With PET-OMAD-S (machine-learned potential), we obtain for monoclinic Nb₅TaN₆ (Cm) an average volume per atom of 10.4 A^3/atom. With r2SCAN meta-GGA, we obtain for a sheet of GaSe a unit-cell edge length a of 3.768 Å, a nearest-neighbor distance averaged over all atoms of 2.452 Å and a vertical distance between the top and bottom atoms of 4.754 Å. Calculations on HfTi3S8 (P-4m2) (on the lattice of HfZr3S8) with DFT (PBE) (remark: doubtful: the gap is so narrow that the bands may be inverted) yield a m_e* of 0.13 m_0. Calculations on tetragonal Zn₄LaLiGe₄ (P4mm) ([110] axis strained uniaxially by +1.5%) with PET-OMAD-S (machine-learned potential) yield an average volume per atom of 18.8 A^3/atom. Calculations on cubic Co₂P (dicobalt phosphide) (Fm3̄m) (+0.75% (001) biaxial strain) with DFT (PBEsol) yield a lowest zone-center optical phonon frequency (negative if imaginary) of 299.2 cm^-1. Calculations on cubic SiSb (Fm3̄m) with r2SCAN meta-GGA (remark: doubtful: it includes the strain energy of another functional's geometry) yield a relative total energy (P6̄m2 phase taken as zero) of -487.1 meV atom⁻¹. Calculations on monoclinic CSi₇ (Cm) (+1.5% (001) biaxial strain) with DFT (PBEsol) yield an average volume per atom of 17.5 A^3/atom. With DFT (PBE), we obtain for orthorhombic Hf₂PbBaO₆ (Pmm2) (uniaxial ε_[001] = +2.4%, ε_⊥ = 0) (remark: doubtful) a hole eff. mass (directional harmonic avg.) of 1.803 m_0. With GFN1-xTB (tight binding), we obtain for TaMo3S6Se2 (Imm2) (+2% uniaxial strain along [100]) a density of states within about 0.4 eV of the Fermi energy of 0.355 states/eV per atom. Calculations on hexagonal Pt₅Ba (P6/mmm) (-0.75% (0001) biaxial strain) with r2SCAN meta-GGA yield a density of states within about 0.2 eV of the Fermi energy of 0.567 states/eV per atom, a strain energy of 1.720 meV atom⁻¹ and an average in-plane stress (tensile positive) of -1.725 GPa. With SCAN, we obtain for MoTiS4 (Cmmm) (on the lattice of MoZrS4) a density of states within about 0.2 eV of the Fermi energy of 0.817 states/eV per atom. With r2SCAN meta-GGA, we obtain for orthorhombic In₂O₃ (indium sesquioxide) (Pbcn) (+0.5% (001) biaxial strain) a theoretical lowest direct bandgap of 1.525 eV. In experiments on unstrained In2O3 (cubic, Ia-3), the band gap is 2.8 eV (direct). Calculations on KCu4S3 (P4/mmm) with SCAN yield a density of states within about 0.2 eV of the Fermi energy of 0.433 states/eV per atom. Calculations on cubic Nb₂CN (Fd3̄m) with DFT (PBE) (remark: doubtful: it includes the strain energy of another functional's geometry) yield an enthalpy of formation of -0.86 eV atom⁻¹. With r2SCAN meta-GGA, we obtain for a two-dimensional structure of ReMoV₂S₈ (in-plane uniaxial ε = +4.5%, ⊥ shortest lattice translation, other dimensions kept constant) a WF of 5.93 eV. Calculations on fcc iridium (Fm3̄m) with DFT (PBEsol) yield a second-order elastic constant C44 of 286.8 GPa. When Ir (Fm-3m) is measured, the C44 is 256 GPa (fcc, 298 K). With PBE+D3(BJ), we obtain for ZrSn3Se8 (P-3m1) (+3% uniaxial strain along [1-100]) a strain energy of 5.096 meV atom⁻¹ and an applied uniaxial stress (σ > 0 for tension) of 2.222 GPa. Calculations on rhombohedral CrTaC₂ (R3̄m) with DFT (PBEsol) yield a net spin moment of 0.40 μ_B/atom. Calculations on orthorhombic Mo₂S₃Te (Imm2) (uniaxial ε_[100] = +1.6%, ε_⊥ = 0) with DFT-LDA yield a m_e* of 0.60 m_0. Calculations on Li2ThN2 (P-3) with DFT (PBEsol) yield an average volume per atom of 12.8 A^3/atom. When Li2ThN2 (P-3) is measured, the volume is 13.11 Å³/atom (diffraction). Calculations on monoclinic MoW₄ (C2/m) with BLYP yield a density of states within about 0.2 eV of the Fermi energy of 0.543 states/eV per atom. With DFT-LDA, we obtain for InBiS2 (P3m1) (at 6 GPa) a density of states within about 0.2 eV of the Fermi energy of 0.234 states/eV per atom and a Fermi velocity averaged over the Fermi surface of 7.199 10⁵ m/s. With DFT (PBE), we obtain for tetragonal Al₃Cu₃N₂F₆ (P4̄m2) a unit-cell edge length a of 3.950 Å, a c of 9.743 Å, a ρ_calc of 4.519 g/cc, a nearest-neighbor distance averaged over all atoms of 1.962 Å, a shortest Cu nearest-neighbour distance of 2.122 Å and a longest center-to-vertex distance in the Cu coordination polyhedron of 2.179 Å. Calculations on tetragonal Cd₇S₅Se₂ (I4̄m2) with PBE+D3 yield an average volume per atom of 26.5 A^3/atom. Calculations on monoclinic In₂Cu₂Se₃S (C2) ([010] axis strained uniaxially by +1.6%) with DFT (PBE) yield a strain energy of 0.546 meV atom⁻¹. With MACE-MPA-0 (machine-learned potential), we obtain for TiNbO4 (P-421m) an average volume per atom of 11.5 A^3/atom. Calculations on tetragonal AlYIn₂N₄ (I4̄) with WC yield a theoretical lowest direct bandgap of 1.638 eV. Calculations on cubic ZrCu (Pm3̄m) with DFT (PBE) yield a Fermi velocity averaged over the Fermi surface of 2.965 10⁵ m/s. Calculations on trigonal Zn₆S₂Se₃Te (P3m1) with DFT (PBE) (remark: doubtful: the gap is so narrow that the bands may be inverted) yield a m_e* of 0.10 m_0. With MACE-MPA-0 (machine-learned potential), we obtain for orthorhombic Ru₂SrBaO₆ (Amm2) (remark: without LO-TO splitting) an ω_max(Γ) of 526 cm^-1. Calculations on trigonal Ti₃Sr₂BaO₉ (P3̄m1) (+1% (0001) biaxial strain) with DFT (PBE) yield a unit-cell edge length a of 5.677 Å, a c of 6.838 Å, a ρ_calc of 5.222 g/cc, a nearest-neighbor distance averaged over all atoms of 2.154 Å, a shortest O nearest-neighbour distance of 1.993 Å and a longest center-to-vertex distance in the O coordination polyhedron of 2.001 Å. Calculations on rhombohedral SnSrSc₂O₆ (R3) with DFT (PBE) yield an average volume per atom of 13.3 A^3/atom.